Simulation summary

zinc telluride (ZnTe) [P42/mnm] by DFT (r2SCAN) => formation enthalpy -0.51 eV atom⁻¹ [observed: ZnTe (F-43m): formation enthalpy -119.2 kJ/mol (experimental value from handbooks)]
RuIr4 [I4/m] by hybrid DFT (HSE06) (remark: doubtful: it includes the strain energy of another functional's geometry) => formation enthalpy -0.02 eV atom⁻¹
Ru5Ir2Ni3 [P3m1] by DFT-LDA (remark: doubtful: it includes the strain energy of another functional's geometry) => formation enthalpy 0.05 eV atom⁻¹
Sr4RhAg [C2/c] by r2SCAN+D3(BJ)-ATM => formation enthalpy -0.20 eV atom⁻¹
Pb2CdSeTe2 [Imm2] by PET-OMat-S (machine-learned potential) => formation enthalpy -0.41 eV atom⁻¹
Nb2AsP [C2] by DFT (PBEsol) => formation enthalpy -0.92 eV atom⁻¹
GaSi3Sn4Bi4 [Cm] by MS-B86bl (remark: doubtful: it includes the strain energy of another functional's geometry) => formation enthalpy 0.29 eV atom⁻¹
CaYAgS3 [P21/m] by r2SCAN+SOC (remark: doubtful: it includes the strain energy of another functional's geometry) => formation enthalpy -1.82 eV atom⁻¹
ordered Mg0.25Zn0.75Se0.25S0.25Te0.5 [C2] by DFT (r2SCAN) => formation enthalpy -0.84 eV atom⁻¹
PtAg2Cu3 [Pmmm] by DFT (PBEsol) => formation enthalpy 0.08 eV atom⁻¹
La2YGa3N6 [C2] by DFT (PBEsol) => formation enthalpy -1.03 eV atom⁻¹
antifluorite Li2S [Fm-3m] by DFT (r2SCAN) => formation enthalpy -1.54 eV atom⁻¹ [observed: formation enthalpy -1.544 eV/atom (cubic, 298 K)]
Ti3MoRh [Cmcm] by vdW-DF-C09 (remark: doubtful: it includes the strain energy of another functional's geometry) => formation enthalpy -0.46 eV atom⁻¹
BeCd2Hg2S5 [P1] by DFT (r2SCAN) => formation enthalpy -0.62 eV atom⁻¹
Cu2AgInP2O8 [C2/m] by DFT (r2SCAN) => formation enthalpy -1.68 eV atom⁻¹
zeta-Cu10Sn3 [P63/m] by vdW-DF2 (remark: doubtful: it includes the strain energy of another functional's geometry) => formation enthalpy 0.22 eV atom⁻¹
Cu2MoBr6 [R-3], sheet, 1 layer by TM (remark: doubtful: it includes the strain energy of another functional's geometry) => formation enthalpy -0.49 eV atom⁻¹
TiV2C2 [Immm] by DFT (r2SCAN) => formation enthalpy -0.78 eV atom⁻¹
Mg2La3In4 [C2/m] by DFT (r2SCAN) => formation enthalpy -0.57 eV atom⁻¹
NaAg3S2 [Fd-3m] by BLYP (remark: doubtful: it includes the strain energy of another functional's geometry) => formation enthalpy -0.38 eV atom⁻¹
Ta4NiP [P4/mcc] by MACE-MPA-0 (machine-learned potential) => formation enthalpy -0.45 eV atom⁻¹
ordered BiSbS1.5Te1.5 [P2/m] by PET-MAD-S 1.6+D3(BJ) (machine-learned potential) => formation enthalpy -0.30 eV atom⁻¹
PdNb2S4Se2 [C2/m] by rVV10 => formation enthalpy -0.86 eV atom⁻¹
MoSi2-type Ti2Pd by TM (remark: doubtful: it includes the strain energy of another functional's geometry) => formation enthalpy -0.42 eV atom⁻¹